Nb$_{2}$ON$_{2}$F (P-1, triclinic) by r2SCAN → magnetic moment 0.00 μB per atom
Be2SiSe4 (I-42m) by r2SCAN → density 4.24 g/cm³, energy above competing phases 42 meV/atom, cohesive energy 3.92 eV/atom
SnB4S7 (Pmn21) by HSE06 → lattice thermal conductivity along a at 300 K by the Boltzmann equation in HSE06 3.30 W/(m K), lattice thermal conductivity along b at 300 K by the Boltzmann equation in HSE06 5.53 W/(m K), lattice thermal conductivity along c at 300 K by the Boltzmann equation in HSE06 5.62 W/(m K), free path beyond which half of the heat is carried at 300 K by the Boltzmann equation in HSE06 69.6 nm, mean lattice thermal conductivity with one isotope of each element at 300 K by the Boltzmann equation in HSE06 4.95 W/(m K), share of the heat-carrying phonons' scattering that is by four-phonon collisions at 300 K by the Boltzmann equation in HSE06 7.5 %
ruthenium oxide (RuO$_{2}$) (I4/m, tetragonal) by r2SCAN+rVV10 → bulk modulus 124 GPa; vs lab value: RuO2 (rutile, P42/mnm): bulk modulus 270 GPa (isothermal)
barium indium phosphide (BaIn$_{2}$P$_{2}$) (P6$_{3}$/mmc, hexagonal), carriers: holes by HSE06 → hole mass in HSE06, in the lightest direction 0.08 mₑ, hole mass in HSE06, in the heaviest direction 0.44 mₑ, assured density-of-states mass of the holes in HSE06 0.23 mₑ, complexity factor of the holes in HSE06 1.5, assured complexity factor of the holes in HSE06 1.5, least vertical distance from the holes' band to the next, near its edge, in HSE06 1.17 eV
TaPdPt2 (I4/mmm) by r2SCAN → shear modulus 114 GPa, Young's modulus 300 GPa
corundum-type chromic oxide, double counting: fixed, bands: r2scan, kelvin: 600, wavelength: 633 by r2SCAN+DMFT at 600 K with no U on the anions and a fixed double counting, paramagnetic, at long wavelengths → long-wave refractive index by DMFT 2.88; vs lab value: Cr2O3 (hexagonal, R-3c): refractive index 2.55
tantalum tungsten molybdenum nitride (Ta$_{2}$WMo$_{3}$N$_{2}$) (P4mm, tetragonal), spin-orbit: if heavy by the Boltzmann equation for a metal (r2SCAN, scaled by Ziman's formula, with PBEsol's spin-orbit correction) → phonon-limited resistivity at 77 K by Ziman's formula in r2SCAN, with any correction for spin-orbit coupling 2.04 μΩ cm
zirconium niobium nitride (ZrNbN) (P4/nmm, tetragonal), spin-orbit: if heavy by r2SCAN with the coupling to phonons → Sommerfeld coefficient γ in r2SCAN, with any correction for spin-orbit coupling 4.67 mJ/(mol K²)
CaPbLuTaO$_{6}$ (P2$_{1}$, monoclinic) by r2SCAN → formation energy -3.03 eV per atom
Mo$_{2}$ZnGa$_{7}$ intermetallic (R-3m, rhombohedral) by r2SCAN → bulk modulus 92 GPa
rhombohedral perovskite LaCuO$_{3}$ by r2SCAN → volume 11.5 Å³ per atom; vs lab value: volume 11.54 Å³/atom (diffraction)
aluminum zirconium telluride (AlZrTe) (P4/nmm, tetragonal) by r2SCAN+rVV10 → density 6.12 g/cm³, energy above competing phases 135 meV/atom, cohesive energy 4.78 eV/atom, states at Fermi level 0.44 per eV per atom
Mg4RhPd (P4/mmm) by r2SCAN → phonon-limited resistivity at 300 K along the best direction in r2SCAN, with any correction for spin-orbit coupling 5.93 μΩ cm
Rb$_{2}$WO$_{2}$F$_{4}$ (P-1, triclinic) by r2SCAN → density 5.09 g/cm³, energy above competing phases -69 meV/atom, cohesive energy 4.97 eV/atom
PtSiS (P2$_{1}$3, cubic) by r2SCANh → magnetic moment 0.00 μB per atom